Cs₂Hg₆S₇ [No. 102]
functional: optB86b-vdW
computed minimum vertical gap between the valence and conduction bands: 0.66 eV
experiment: band gap = 1.63 eV (tetragonal)

CsCl-type thallium(I) chloride, after r2SCAN+rVV10 structural relaxation
functional: B3LYP
computed minimum vertical gap between the valence and conduction bands: 3.24 eV
experiment: smallest direct gap = 3.41 eV (CsCl structure, 4.2 K, X6+ to X6-)

Rh2S3 [Pbcn], on the r2SCAN structure
functional: TASK
computed minimum vertical gap between the valence and conduction bands: 0.47 eV
experiment: band gap = 0.8 eV (orthorhombic, thermal gap)

B1 calcium selenide, after r2SCAN+rVV10 structural relaxation
functional: HISS
computed minimum vertical gap between the valence and conduction bands: 4.50 eV
experiment: smallest direct gap = 4.9 eV (NaCl structure, 2 K, at X)

chalcopyrite cadmium silicon arsenide, structure relaxed at the r²SCAN level
functional: G₀W₀@r²SCAN, plus r²SCAN's shift by spin-orbit coupling
computed minimum vertical gap between the valence and conduction bands: 1.45 eV
experiment: band gap = 1.6 eV

stannite copper zinc germanium selenide [No. 121]
functional: HSEsol
computed minimum vertical gap between the valence and conduction bands: 0.90 eV
experiment: Cu2ZnGeSe4 (I-4): band gap = 1.38 eV (powder, diffuse reflectance)

K₂Mn(SO₄)₂·2H₂O [No. 2]
functional: HSE06+D3
remark: D3 may have made this false
computed minimum vertical gap between the valence and conduction bands: 6.06 eV

cesium hydroxide [No. 36]
functional: PBE0
computed minimum vertical gap between the valence and conduction bands: 6.05 eV

Ba3Cr2O8 [R-3m]
functional: DFT-HSE06
computed minimum vertical gap between the valence and conduction bands: 2.19 eV

NaBa₂Cu₃S₅ [No. 12], structure relaxed at the r²SCAN level
functional: DD-r²SCANH with spin-orbit coupling
computed minimum vertical gap between the valence and conduction bands: 2.29 eV

hexagonal terbium indate [No. 185], structure relaxed at the r²SCAN level
functional: r²SCAN0
remark: 4f levels left out
computed minimum vertical gap between the valence and conduction bands: 4.79 eV

Cs2ZnGe3Se8 [P212121]
functional: rev-vdW-DF2
computed minimum vertical gap between the valence and conduction bands: 1.15 eV
experiment: band gap = 2.31 eV (orthorhombic)

Na₂ZnSn₂S₆ [No. 43]
functional: HSE06+D3
computed minimum vertical gap between the valence and conduction bands: 2.94 eV
experiment: band gap = 2.71 eV (orthorhombic)

RbPb₂Br₅ [No. 140]
functional: rev-vdW-DF2
computed minimum vertical gap between the valence and conduction bands: 3.05 eV
experiment: optical gap = 3.47 eV (polarized optical absorption edge)

layered LCO [No. 166], geometry: r2SCAN+U
functional: PBE0
computed minimum vertical gap between the valence and conduction bands: 5.09 eV

PbFe12O19 [P63/mmc]
functional: PBE0
computed minimum vertical gap between the valence and conduction bands: 3.89 eV